First-principles data

With r2SCAN, we obtain for InAlS3 (space group R3c) a cell length a of 6.320 Å and a cell parameter along the c axis of 16.90 Å.

With MACE-MPA-0 (machine-learned potential), we obtain for ordered NiGe<sub>0.5</sub>Si<sub>0.5</sub> (space group Pmn2<sub>1</sub>, orthorhombic) a bulk modulus B of 148 GPa.

Calculations on the (010) facet of sinoite (Si<sub>2</sub>N<sub>2</sub>O) (8.3 Å film) with MACE-MPA-0 (machine-learned potential) yield a surface energy of 1.96 J/m².

Calculations on the (001) facet of BaCO<sub>3</sub> (space group Pnma, orthorhombic) (13.3 Å film) with HSE06@PBE yield a conduction band minimum below the vacuum level of 0.55 eV.

With r2SCAN, we obtain for the point defect S<sub>N</sub> in γ-Ge<sub>3</sub>N<sub>4</sub> (1 in 16) (remark: doubtful: it includes the strain energy of another functional's geometry) a substitution energy of 2.90 eV.

Calculations on baddeleyite-type HfO<sub>2</sub> with PBEsol yield a cell length a of 5.099 Å, a unit cell dimension b of 5.174 Å, a cell parameter along the c axis of 5.265 Å and a conventional unit cell angle β of 99.59 degrees. Experiment gives it a = 5.116, b = 5.172, c = 5.295 Å (on the paper's own axes).

With PBEsol, we obtain for Zr substituting for W (site 1 of 2) in WMo3N4 (space group Cm) (1 in 4) a substitution energy of -2.14 eV.

With PBE, we obtain for a film, in (110) orientation, of Sc<sub>2</sub>YN<sub>3</sub> (about 9 Å thick ({100} on the underlying cubic axes)) a conduction band minimum below the vacuum level of 3.17 eV.

Calculations on the (001) facet of ε-FeSi (8.9 Å film) with PBE (remark: doubtful) yield an average nearest-neighbor distance ⟨d<sub>NN</sub>⟩ of 2.304 Å, a geometric slab thickness excluding atomic radii of 7.437 Å and a shortest interatomic distance of 2.279 Å.

Calculations on the (110) facet of TiCu<sub>2</sub>Co (space group P4mm, tetragonal) (6.4 Å film) with r2SCAN (remark: doubtful) yield a density of states within about 0.2 eV of the Fermi energy of 0.462 states/eV per atom.

Calculations on the neutral point defect Vac<sub>Au</sub> (site 2 of 2) in SnAu<sub>2</sub>S<sub>3</sub> (space group Cc, monoclinic) (36-atom cell) with PBE yield a total spin magnetic moment of the cell of 1 μ_B and a highest spin magnetic moment among all atomic sites of 0.201 μ_B.

With PBEsol, we obtain for the (11-20) facet of ordered Ga<sub>0.5</sub>Al<sub>0.5</sub>P (space group P3m1, trigonal) (9.6 Å film) a conduction band minimum below the vacuum level of 4.03 eV.

With PBEsol, we obtain for the point defect Zr<sub>La</sub> in AlLaO<sub>3</sub> (space group Imma, orthorhombic) (1 in 8) a substitution energy of 3.37 eV.

Calculations on the point defect Ca<sub>Ba</sub> in BaH<sub>2</sub> (space group Pnma, orthorhombic) (1 in 8) with r2SCAN yield a cell length a of 6.655 Å, a unit cell dimension b of 4.121 Å, a cell parameter along the c axis of 7.691 Å, an average nearest-neighbor distance at the 9-coordinate dopant site of 2.642 Å and a lattice volume change on a per-atom basis of -4.636 %.

Calculations on a 2D slab of ordered InSe<sub>0.5</sub>S<sub>0.5</sub> (space group R3m, rhombohedral) (2 layers) with r²SCAN+D3(BJ) yield an average nearest-neighbor distance ⟨d<sub>NN</sub>⟩ of 2.583 Å, a thickness d from the bottommost to the topmost atom of 13.42 Å and an average interlayer spacing of 8.104 Å.

With LDA, we obtain for SrBa<sub>2</sub>Si<sub>6</sub> (space group P-3m1, trigonal) a density of states within about 0.2 eV of the Fermi energy of 0.306 states/eV per atom.